Computed values

When the (101̄1) surface plane of trigonal Hf₂CN₄ (space group P3̄m1) (8.5 Å thick film) is calculated with PBEsol, the calculated E_g (direct) is 2.838 eV.

When the (101) surface plane of tetragonal Rb₂ZrCl₄Br₂ (space group I4/m) (17.9 Å thick film) is calculated with HSE12, the calculated E_g (direct) is 5.009 eV. Experiment gives bulk Rb2ZrCl4Br2 (alloy, Fm-3m) an optical gap of 3.78 eV (optical band gap).

We ran LDA on ScTlGeCl6 (space group P312) and found that its calculated E_g (direct) is 3.097 eV.

When the (11-20) surface of Cd2ZnSe3 (space group P3m1) (6.3 Å film) is calculated with HSE06, the calculated E_g (direct) is 2.467 eV. Measurements on bulk Cd2ZnSe3 (alloy, P63mc) find a band gap of 1.99 eV (295 K, photoluminescence).